Simulation summary

We ran PBEsol on trigonal BiCoIn2Sn (P3m1) and found that its mean atomic volume is 24.0 Å³ per atom.
We ran HSE06+D3(BJ) on orthorhombic O2S (P212121) (under 4 GPa pressure) and found that its mean atomic volume is 14.1 Å³ per atom. When O2S (Aea2) at ambient pressure is measured, the volume is 18.45 Å³/atom (143 K, diffraction).